{"formula": "W", "sg": "Im-3m", "xc": "SG4", "Poisson's ratio (Voigt–Reuss–Hill average)": 0.291, "longitudinal wave velocity of the polycrystalline aggregate [km s⁻¹]": 5.275, "polycrystalline transverse sound velocity [km s⁻¹]": 2.865, "Debye characteristic temperature from elastic data [K]": 379.7, "expt.": "Poisson's ratio 0.28 (bulk), longitudinal speed of sound 5.22 km/s (polycrystal, 295 K), transverse speed of sound 2887 m/s (293 K), Debye temperature 310 K (approximate value)"}